Simulation summary

Crystal  Symmetry  System  Theory  Remark  Calculated band gap [eV]  measured
Pb3SnHf2O9  P4/mmm, no. 123  -  PBEsol0  -  4.18  -
GeSi2O6  C2  +1.5% biaxial strain in the (010) plane  HSE06@PBE  -  6.22  -
Ge3C  P3m1, no. 156  +2.4% biaxial strain parallel to (10-10)  PBEsol  -  0.00  -
AsSbSeTe2  Cm, no. 8  -  PBE+D3(BJ)  doubtful: the gap is so narrow that the bands may be crossed or inverted  0.12  -
HfZrN2F2  P-4m2  -  GW (G0W0 from PBE)  -  4.75  -
K2NiF4-type strontium orthostannate  I4/mmm, no. 139  -  HSE06@PBE  -  4.15  Sr2SnO4 (Cmce): optical gap 4.6 eV (roughly, at an unstated temperature, by optical absorption)
GaAlSb2  P3m1, no. 156  -  GW (G0W0 from PBE)  -  0.85  -
cubic Laves phase ZrMo2  -  +1.6% strain along [110], no Poisson relaxation  r²SCAN+rVV10  -  0.00  unstrained ZrMo2 (Laves, Fd-3m): band gap 0 eV (a metal, no gap)
In4N2PAs  I-42m, no. 121  -  mBJ  -  0.00  -
SnNbH4  R-3m, no. 166  in the TiNbH4 lattice  r²SCAN  -  0.00  -
cobalt monogermanide  R-3m, no. 166  +0.5% biaxial strain parallel to (11-20)  rev-vdW-DF2  -  0.00  unstrained CoGe (P213): band gap 0 eV (metallic, no gap)
MgPt4Sn  F-43m, no. 216  -  PBE  -  0.00  -
Ga5ScN6  P3m1, no. 156  in the Ga5AlN6 lattice  PBE  -  2.22  -
GeSe  -  sheet, +1.6% uniaxial strain along a shortest lattice vector  HSE06@PBE  -  1.25  -
Co4Ni3Cu  Pmmm  -  r²SCAN+rVV10  -  0.00  -
cubic perovskite rubidium zinc fluoride  Pm-3m, no. 221  +1.5% [110]/[001] shear strain  GW (G0W0 from PBE)  -  7.07  -